MnRuCoGa in F-43m, (110) surface, 6.1 Å film; hybrid DFT (HSE06) (remark: doubtful: it includes the strain energy of another functional's geometry); surface energy 1.48 J/m²
(110)-oriented LaPPt2Sn surface in P4/nmm, 6.7 Å film; DFT-PBEsol (remark: doubtful); density of states within about 0.2 eV of the Fermi level 0.556 states/eV per atom
(11-20)-oriented AgAl2Au2Sr surface in P-3m1, 8.8 Å film; TM (remark: doubtful: it includes the strain energy of another functional's geometry); surface energy 1.16 J/m²
Ge2Nb in P3212, Ag substituting for Ge (Ag_{Ge}), 1 in 18; DFT (r2SCAN); density of states within about 0.4 eV of the Fermi level 0.324 states/eV per atom
(100)-oriented Co5Ta surface in Cmmm, 5.3 Å film; hybrid DFT (HSE06) (remark: doubtful: it includes the strain energy of another functional's geometry); surface energy 1.84 J/m²
Cd3MgSe3Te in P3m1, Br substituting for Se (Br_{Se}) (site 3 of 3), 1 in 12; DFT-PBEsol; substitution energy 0.60 eV
V8Al in I4/mmm, (110) surface, 6.3 Å film; DFT (r2SCAN); work function 4.76 eV
Bi3Sb3S2Te7 in P1, sheet, 2 layers; optB86b-vdW (remark: doubtful); electron affinity 4.38 eV
InP in P42/mnm; DFT-PBEsol; volume 26.8 Å³ per atom [lab value: InP (F-43m): volume = 25.27 Å³/atom (diffraction)]
AlGe2Sc3Se2 in I4/mmm; SevenNet-0 (machine-learned potential) (remark: doubtful); energy of mixing from Sc2GeSe and Al2GeSe in the P4/mmm structure 42.55 meV/atom
AuBiIn in P3m1, neutral Au self-interstitial (Au_{i}), 36-atom cell; DFT (r2SCAN); largest shift of a host atom 0.357 Å
CaTiO3 in R-3, neutral O vacancy, 40-atom cell, from the pure elements; DFT (r2SCAN); formation energy 6.19 eV
ZrNbCN in P3m1; DFT (r2SCAN); formation energy -1.06 eV per atom
half-Heusler NiSbTm, neutral Sb on the Ni site (Sb_{Ni}), 24-atom cell; DFT-PBEsol; density of states within about 0.4 eV of the Fermi level 2.418 states/eV per atom; spin polarisation near the Fermi level -89.99 %; largest spin moment on one atom 1.464 μB
(10-10)-oriented Rh4Sc2SnZn surface in R-3m, 6.4 Å film; r²SCAN+rVV10; density of states within about 0.2 eV of the Fermi level 0.452 states/eV per atom
(0001)-oriented CsMo3S3 surface in P63/m, 11.0 Å film; DFT-PBEsol; work function 4.20 eV